Simulation summary

NbWRuC3 (Amm2); PBEsol; DOS near E_F (about ±0.2 eV) 0.286 states/eV per atom; G_Hill 221.4 GPa; Young's modulus (Voigt–Reuss–Hill average) 550.5 GPa; Drude ħω_p (rms average over x, y and z) 3.030 eV; direction-averaged ρλ 19.84 10⁻¹⁶ Ω m²; isotropic Poisson ratio (VRH) 0.243
GaAl3Sb3As (Pmm2), -1.5% biaxial strain in the (100) plane; PBE0-1/3; V/N 27 A^3/atom
TaNbCSn (P3̄m1, No. 164); PET-MAD-S 1.6 (machine-learned potential); wavenumber of the lowest-lying optical phonon at the Brillouin zone centre (negative if imaginary) 52.82 cm⁻¹
B2 TiCo (Pm-3m), +6.75% shear strain between [001] and [110]; r2SCAN; magnetization M 0.4 μB/atom
calcium magnesium silicide (CaMgSi) (P4/nmm, No. 129); PBEsol; compression modulus 51 GPa
strontium lutetium oxide (SrLu₂O₄) (Fd3̄m, No. 227); PBEsol; E_form -3.4 eV/atom
ordered Ga₀.₅Al₀.₅As (Pmm2, No. 25); PBEsol; V/N 23 A^3/atom
Sr2IrH5 (I4mm); rSCAN; hole effective mass (harmonic mean over directions) 1.067 m_e
copper molybdate-III, -3% isotropic strain within the (010) plane; LDA (remark: not the ground state); magnetization M 0.0 μB/atom
SiCO₄ (C222₁, No. 20); TM; calculated band-gap energy 6.6 eV
MgY₄Ga₃ (P4/mmm, No. 123); r2SCAN; V/N 24 A^3/atom
MgMnPt₂ (Pmmm, No. 47), +2.25% axial strain in the [110] direction; AM05; calculated band-gap energy 0.0 eV
LaNiN (P42/mmc); MACE-MPA-0 (machine-learned potential); E_form -0.9 eV/atom
InSiS₃ (C2/m, No. 12); SG4; CBM effective mass 0.50 m_e
MgMoSe₄ (P2/c, No. 13); r2SCAN; wavenumber of the lowest-lying optical phonon at the Brillouin zone centre (negative if imaginary) 30.49 cm⁻¹
α-calcium fluoride, +1.5% axial strain in the [110] direction; PBEsol; V/N 13 A^3/atom; vs observed: unstrained CaF2 (Fm-3m): volume = 13.59 Å³/atom (diffraction)